Calculated properties

Compound  Symmetry  Case  Theory  V/N [Å3/atom]  lab value
rhombohedral Hg3Zn3BeS7  R3m  -  PET-OMat-S (machine-learned potential)  22  -
hexagonal VTaN2  P-6m2  +1.2% biaxial strain in the (10-10) plane  PET-MAD-S 1.6 (machine-learned potential)  10  -
orthorhombic TaAlO4  Cmc21  -  DFT-PBE  12  TaAlO4 (C2/m): volume = 11.73 Å³/atom (diffraction)
tetragonal Ni3Fe2Mn  P4/mmm  -0.8% biaxial strain in the (001) plane  PET-OMat-S (machine-learned potential)  11  -
KCrH3  Pm-3m  -  DFT-PBEsol  11  -
HfTiN  Cmmm  +2.4% uniaxial strain along [010]  DFT-PBE  14  -
PtAu  Pm-3m  -  DFT (LDA)  16  -
trigonal Bi3Ag2  P-3m1  -  DFT-PBE  28  -
Mg3CdSe2Te2  Pmmm  -  DFT-r2SCAN  24  -
tetragonal Al2CuNiRu  I4mm  -  MACE-MPA-0 (machine-learned potential)  13  -
trigonal BAlPSb  P3m1  -  DFT-PBE  20  -
brookite TiO2  -  -  rigid-ion Morse (force field)  11  volume = 10.72 Å³/atom (diffraction)
trigonal MgCdSSe  P3m1  +1.5% biaxial strain in the (0001) plane  PET-MAD-S 1.6 (machine-learned potential)  26  -
TaVSe5  I4mm  at 4 GPa  DFT-PBEsol  33  -
monoclinic NbO2  C2/m  +2.25% biaxial strain in the (001) plane  DFT-PBE  14  unstrained NbO2 (I41/a): volume = 11.68 Å³/atom (diffraction)
orthorhombic HfF2I2  Cmmm  +0.8% uniaxial strain along [100]  PBE+D3(BJ)  31  -